RPBE predicts that hexagonal Pt₃Ir [P6̄m2, #187] has a V/N of 16 Å³/atom.

GGA-PBEsol gives tetragonal ordered Sc₀.₅In₀.₅N [P4̄m2, #115] (uniaxial strain ε = +2.4% along [001]) a lowest q = 0 optical phonon frequency ν_opt (minus sign if imaginary) of 154.9 cm⁻¹, an average κ_L at 300 K of 54.59 W m-1 K-1, a 300 K lattice thermal conductivity (LTC) transverse to the c axis of 63.86 W m-1 K-1, a c-axis phonon thermal conductivity κ_ph at T = 300 K of 36.05 W m-1 K-1 and a κ_l,avg (300 K, no isotope scattering) of 54.86 W m-1 K-1.

As measured, Mg0.25Zn0.75S (alloy, P63mc) has a band gap of 3.95 eV (film, 300 K, optical transmission). HSE06 hybrid DFT gives cubic ordered Mg₀.₂₅Zn₀.₇₅S [P4̄3m, #215] a calculated energy gap of 3.6 eV.

Experiment gives ZnO (wurtzite, P63mc) at ambient pressure a band gap of 3.38 eV. r2SCAN meta-GGA gives wurtzite ZnO [P63mc] (at 4 GPa) a calculated E_g (direct) of 1.274 eV.

GGA-PBEsol predicts that tetragonal InAl₂BN₄ [P4̄2m, #111] (uniaxial strain ε = +1% along [001]) has a harmonic average of the effective mass of holes over crystal directions of 0.528 m0, a Hill-averaged shear modulus G_H of 116.8 GPa, an E_VRH of 294.9 GPa, a C11 of 311.0 GPa and a C12 of 166.1 GPa.

GLLB-SC gives tetragonal ordered CdS₀.₅Se₀.₅ [P4̄m2, #115] (uniaxial strain ε = +1% along [001]) a harmonic average of the effective mass of holes over crystal directions of 0.318 m0.

When Hf (P63/mmc) at ambient pressure is measured, the bulk modulus is 108 GPa (298 K). GGA-PBEsol gives hcp Hf [P63/mmc] (at 1.5 GPa) a bulk elastic modulus of 120 GPa.

Experiment gives unstrained SiC (3C, F-43m) a smallest direct gap of 6.0 eV (298 K). GGA-PBEsol gives 3C-SiC [F-43m] (-3% uniaxial strain along [001], other dimensions held) a calculated E_g (direct) of 4.437 eV.

PW91 gives zinc-blende beryllium telluride a harmonic average of the effective mass of holes over crystal directions of 0.282 m0.

PW91 gives cubic ordered KI₀.₂₅Cl₀.₇₅ [Pm3̄m, #221] a conduction-band effective mass of 0.42 m0.

r²SCAN+SOC gives NbRuRhAl [P4mm] (remark: doubtful: it includes the strain energy of another functional's geometry) an enthalpy of formation of -0.7 eV per atom.

LAK predicts that cubic spinel zinc gallium oxide has a calculated energy gap of 3.4 eV.

GLLB-SC predicts that O3-type sodium cobalt oxide (at a pressure of 5 GPa) has a calculated energy gap of 2.6 eV.

In the lab, unstrained LaC2 (CaC2 type, I4/mmm) shows a density of 5290 kg/m³. In the lab, unstrained LaC2 (body-centred tetragonal, I4/mmm) shows a = 3.94, c = 6.572 Å. GGA-PBEsol gives tetragonal lanthanum carbide [I4/mmm, #139] (+1% (001) biaxial strain) a lattice parameter along the a axis of 3.931 Å, a c lattice constant of 6.520 Å, a calculated density of 5.371 g/cm^3, a mean NN distance of 1.734 Å, a shortest La–X distance (X in the first shell) of 2.613 Å and a first-shell La bond distance (max.) of 2.854 Å.

DFT-LDA predicts that KCu2Se2 [I4/mmm] has an enthalpy of formation of -0.5 eV per atom.

RPBE predicts that tetragonal Nb₂Si₂CN [P4mm, #99] has a V/N of 12 Å³/atom.